First-principles data

monoclinic Ti2W2Cu (Cm) was studied in r2SCAN, where its near-Fermi-level density of states (DOS, window half-width ≈ 0.4 eV) equals 0.922 states/eV per atom. Within r2SCAN, RuIr (R-3m) is found to have a near-Fermi-level density of states (DOS, window half-width ≈ 0.4 eV) of 0.889 states/eV per atom. L12-ordered Fe3Pt was studied in r2SCAN+rVV10, where its near-Fermi-level density of states (DOS, window half-width ≈ 0.4 eV) equals 0.858 states/eV per atom, its spin polarisation near the Fermi level equals -69.09 % and its largest local magnetic moment (spin contribution) equals 2.967 μB. As measured, it has an ordered moment of 2.7 μB (for Fe). tetragonal Th2AsP (P4/mmm) was studied in PBEsol, where its near-Fermi-level density of states (DOS, window half-width ≈ 0.4 eV) equals 0.692 states/eV per atom, its arithmetic mean of the Voigt and Reuss shear moduli equals 48.86 GPa, its Young's modulus (Voigt–Reuss–Hill average) equals 127.8 GPa, its ΔH_mix relative to ThP (Pm-3m) and ThAs (Pm-3m) equals 12.17 meV per atom, its Voigt-Reuss-Hill Poisson ratio ν_VRH equals 0.307 and its longitudinal sound speed in the polycrystalline material equals 4.088 km s⁻¹.